{"formula": "rock-salt BaO", "sg": "Fm-3m", "xc": "DFT (LDA)", "average volume per atom [Å³/atom]": 20}
{"formula": "trigonal K3NaMoWO8", "sg": "P3m1, no. 156", "case": "uniaxial strain ε = +1% along [11-20]", "xc": "hybrid DFT (HSE06)", "average volume per atom [Å³/atom]": 18}
{"formula": "tetragonal HfRuRh2B", "sg": "P4/mmm, no. 123", "xc": "DFT-PBEsol", "average volume per atom [Å³/atom]": 14}
{"formula": "triclinic Ca6AlGa3As8", "sg": "P1, no. 1", "xc": "DFT (r2SCAN)", "average volume per atom [Å³/atom]": 24}
{"formula": "rhombohedral Tl2CdPbBr6", "sg": "R3, no. 146", "xc": "SevenNet-l3i5 (machine-learned potential)", "average volume per atom [Å³/atom]": 37}
{"formula": "ScAlB4", "sg": "P6/mmm", "case": "1 + 1 superlattice", "xc": "DFT-PBEsol", "average volume per atom [Å³/atom]": 9}
{"formula": "Al4Se3SCl4", "sg": "P1", "xc": "MACE-MPA-0+D3(BJ) (machine-learned potential)", "average volume per atom [Å³/atom]": 26}
{"formula": "monoclinic Ba2Cu2HfSe5", "sg": "C2/m, no. 12", "xc": "MACE-MPA-0 (machine-learned potential)", "average volume per atom [Å³/atom]": 26}
{"formula": "In3PAsSb", "sg": "P3m1", "xc": "DFT (r2SCAN)", "average volume per atom [Å³/atom]": 30}
{"formula": "L1₁-ordered PtCu", "xc": "DFT-PBEsol", "average volume per atom [Å³/atom]": 13}
{"formula": "monoclinic calcium metavanadate (CaV2O6)", "sg": "C2/m, no. 12", "xc": "hybrid DFT (HSE06)", "average volume per atom [Å³/atom]": 15}
{"formula": "tetragonal TaVPt2", "sg": "P4/mmm, no. 123", "xc": "TM", "average volume per atom [Å³/atom]": 15}
{"formula": "rhombohedral H4PbNCl3", "sg": "R3, no. 146", "xc": "CHGNet 0.3.0+D3(BJ) (machine-learned potential)", "average volume per atom [Å³/atom]": 19}
{"formula": "cubic CaLaPdAg", "sg": "F-43m, no. 216", "xc": "r2SCAN-L", "average volume per atom [Å³/atom]": 25}
{"formula": "tetragonal AgCuTl2S4", "sg": "I-42m, no. 121", "xc": "hybrid DFT (HSE06)", "average volume per atom [Å³/atom]": 24}
{"formula": "orthorhombic chromium disilicide (CrSi2)", "sg": "Fddd, no. 70", "case": "+1% equibiaxial strain in (001)", "xc": "DFT-PBEsol", "average volume per atom [Å³/atom]": 12, "observed": "unstrained CrSi2 (P6422): volume 12.02 Å³/atom (diffraction)"}
{"formula": "trigonal SrMg5P4", "sg": "P-3m1, no. 164", "xc": "hybrid DFT (HSE06)", "average volume per atom [Å³/atom]": 21}
{"formula": "tetragonal B2PN", "sg": "P-4m2, no. 115", "xc": "DFT-PBEsol", "average volume per atom [Å³/atom]": 9}
{"formula": "K2CdSnS4", "sg": "C2", "case": "+0.8% uniaxial strain along [010]", "xc": "AM05", "average volume per atom [Å³/atom]": 29}
{"formula": "tetragonal IrGe", "sg": "P4/nmm, no. 129", "xc": "r2SCAN+rVV10", "average volume per atom [Å³/atom]": 15, "observed": "IrGe (Pnma): volume 15.37 Å³/atom (diffraction)"}
{"formula": "Ti6O", "sg": "P-31m", "xc": "GFN1-xTB (tight binding)", "average volume per atom [Å³/atom]": 16, "observed": "volume 15.43 Å³/atom (diffraction)"}
{"formula": "Sn3Si5GeC3", "sg": "Cm", "case": "-3% biaxial strain in the (001) plane", "xc": "hybrid DFT (HSE06)", "average volume per atom [Å³/atom]": 17}
{"formula": "cubic BaRaCaSO6", "sg": "F-43m, no. 216", "xc": "PET-MAD-S 1.6 (machine-learned potential)", "average volume per atom [Å³/atom]": 13}
{"formula": "L12 Ni3Sn", "sg": "Pm-3m, no. 221", "xc": "r2SCAN+rVV10", "average volume per atom [Å³/atom]": 12, "observed": "volume 13.03 Å³/atom (diffraction)"}
{"formula": "tetragonal Au2CuSbSe4", "sg": "I-42m, no. 121", "case": "at 0.5 GPa", "xc": "hybrid DFT (HSE06)", "average volume per atom [Å³/atom]": 25}
{"formula": "Cd2HfO4", "sg": "C2/m", "xc": "r2SCANh", "average volume per atom [Å³/atom]": 13}
{"formula": "trigonal Li3YAs2", "sg": "P-3m1, no. 164", "xc": "DFT (LDA)", "average volume per atom [Å³/atom]": 16}
{"formula": "Ni6BSi2", "sg": "P-62m", "xc": "MACE-MPA-0 (machine-learned potential)", "average volume per atom [Å³/atom]": 10, "observed": "volume 10.38 Å³/atom (diffraction)"}
{"formula": "NaMgZnBO3Br2", "sg": "R3", "xc": "mBEEF", "average volume per atom [Å³/atom]": 21}
{"formula": "trigonal Zr3C2", "sg": "P-3m1, no. 164", "xc": "rev-vdW-DF2", "average volume per atom [Å³/atom]": 15}
{"formula": "monoclinic Si2GeC", "sg": "Cm, no. 8", "xc": "hybrid DFT (HSE06)", "average volume per atom [Å³/atom]": 13}
{"formula": "cubic Mg6GeO8", "sg": "Fm-3m, no. 225", "case": "at 3 GPa", "xc": "rigid-ion Morse (force field)", "average volume per atom [Å³/atom]": 10}